Simulation summary

Within LDA, Al₂NP [P-3m1, #164] is found to have a V/N of 11 Å^3/atom. ordered In₀.₅Ga₀.₅S [I222, #23] was studied in PET-MAD-S 1.6 (machine-learned potential) (remark: without LO-TO splitting), where its highest phonon wavenumber at q = 0 (without LO–TO splitting) equals 360 cm-1. Within WC, NiCu [P-6m2] (remark: doubtful) is found to have a density of states N(E) averaged over approximately E_F ± 0.2 eV of 0.821 states/eV per atom. NiSi₂ [Fm-3m, #225] was studied in PBE, where its density of states N(E) averaged over approximately E_F ± 0.2 eV equals 0.304 states/eV per atom, its mean Fermi velocity ⟨v_F⟩ equals 6.818 10⁵ m/s, its G_Hill equals 47.36 GPa, its Young's modulus (Voigt–Reuss–Hill average) equals 128.1 GPa, its second-order elastic constant C11 equals 181.3 GPa and its second-order elastic constant C12 equals 127.0 GPa. Within MACE-MPA-0 (machine-learned potential), ordered Ta₀.₅Nb₀.₅C [C2/m, #12] (remark: without LO-TO splitting) is found to have a highest phonon wavenumber at q = 0 (without LO–TO splitting) of 680 cm-1. Within PET-OMat-S (machine-learned potential), SnCuAu₂ [P-6m2, #187] (remark: doubtful: it relaxed to a cell whose proportions differ from the given one's by over 8%) is found to have a V/N of 21 Å^3/atom. Within BLYP, Co₃Mn [Pm-3m, #221] (same cell size and shape as MnZn₃) is found to have a density of states N(E) averaged over approximately E_F ± 0.2 eV of 1.687 states/eV per atom, a mean Fermi velocity ⟨v_F⟩ of 2.127 10⁵ m/s, a spin polarization around the Fermi energy of -76.28 % and a maximum local spin moment of 3.412 Bohr magnetons. Experiment gives unstrained Co0.75Mn0.25 (alloy, Fm-3m) an ordered moment of 0.6 μB (for Co, average moment). Within GW (G0W0@PBE), cubic TiBaO₃ is found to have a computed electronic band gap of 3.0 eV. Experiment gives it a band gap of 3.41 eV (thermal gap from high-temperature equilibrium conductivity (above 600 C), conductivity minimum vs PO2). NiCoMoSi₆ [I4mm, #107] (external pressure of 6 GPa) was studied in PBEsol, where its lattice constant a equals 3.575 Å, its c-axis length equals 18.57 Å, its theoretical density equals 5.346 g/cc, its mean NN distance equals 2.297 Å and its mean distance d_avg of the 8 nearest atoms from the Mo site equals 2.561 Å. calcite CaCO₃ [R-3c, #167] was studied in r2SCAN+D4, where its harmonic mean of the directional hole effective masses equals 2.643 m0. FeB [Pnma, #62] (+2.4% axial strain along [010] at fixed cross-section) was studied in PBEsol (remark: doubtful), where its energy relative to the unstrained structure equals 5.946 meV/atom. CuAu-ordered Ga₀.₅Al₀.₅N [P-4m2, #115] (uniaxial strain ∥ [001]: -1%) was studied in revPBE+D3(BJ), where its V/N equals 11 Å^3/atom. Within PBEsol, Ta₈CN₇ [Pm, #6] (uniaxial strain ∥ [100]: +3%) is found to have a V/N of 13 Å^3/atom. K2BaSi4 [Ima2] was studied in PBE, where its first-shell Si bond distance (max.) equals 2.467 Å. Within Tersoff (force field), GeSi4 [R-3m] is found to have a V/N of 21 Å^3/atom. Pd₅Ba [P6/mmm, #191] (shear strain of +4.5% between the [11-20] and [1-100] directions) was studied in optB88-vdW, where its density of states N(E) averaged over approximately E_F ± 0.2 eV equals 0.867 states/eV per atom. NaLi2F3 [I4/mmm] (+2% uniaxial strain along [001], other dimensions held) was studied in HSE06@PBE, where its computed electronic band gap equals 9.4 eV. Within PBEsol, ordered Ge₀.₂₅Si₀.₇₅O₂ [Cmmm, #65] is found to have a computed smallest valence-to-conduction band gap at the same k-point of 3.509 eV. Within PBEsol, Sn2ZrTiO6 [P4/mmm] (on the lattice of Pb2ZrTiO6) is found to have a mean NN distance of 2.134 Å and a mean distance d_avg of the 12 nearest atoms from the Sn site of 2.856 Å. CdCaO₂ [P4/mmm, #123] was studied in r2SCAN, where its V/N equals 13 Å^3/atom. SnCsI₂Br [P4/mmm, #123] was studied in PBE, where its V/N equals 47 Å^3/atom. AlSc₂P₃ [P-6m2, #187] was studied in RPBE, where its density of states N(E) averaged over approximately E_F ± 0.2 eV equals 0.179 states/eV per atom. Within PBEsol, VWN2 [P-6m2] is found to have a theoretical density of 11.72 g/cc, a mean NN distance of 2.110 Å, a lattice constant a of 2.806 Å, a c-axis length of 5.460 Å and a mean distance d_avg of the 6 nearest atoms from the V site of 2.102 Å. Within PET-OMat-S+D3(BJ) (machine-learned potential), 3R-MoSe₂ is found to have a V/N of 20 Å^3/atom. AlMoCoTi [F-43m, #216] (same cell size and shape as TiWMoAl) was studied in PBEsol (remark: doubtful), where its mean Fermi velocity ⟨v_F⟩ equals 2.421 10⁵ m/s. Within LDA, ZrPCl [P-4m2, #115] is found to have an enthalpy of formation of -1.0 eV atom⁻¹. PtFeMn [Cm, #8] was studied in SCAN, where its total magnetic moment per atom equals 0.0 μ_B/atom. ordered W₀.₅Mo₀.₅ [Cmmm, #65] ((001)-plane biaxial strain: -2.4%) was studied in EAM (force field), where its energy relative to the unstrained structure equals 31.05 meV/atom and its mean biaxial stress (tension positive) equals -13.62 GPa. A free-standing 2D crystal of ordered AlSe₀.₅S₀.₅ (in-plane ε_xx = ε_yy = -2%) was studied in PBE (remark: doubtful), where its harmonic mean of the directional hole effective masses equals 0.325 m0. Within rVV10, MgCdPb2O4 [I4mm] (+1.6% biaxial strain in the (001) plane) is found to have an energy relative to the unstrained structure of 4.017 meV/atom and a mean biaxial stress (tension positive) of 2.169 GPa. Within PET-MAD-S 1.6 (machine-learned potential), Sn₂Cu₃Ag₃ [Pm, #6] is found to have a bulk modulus of 95 GPa. Within PBE+D3(BJ), TaNb3O8 [P2/m] is found to have a mean distance d_avg of the 3 nearest atoms from the O site of 2.076 Å.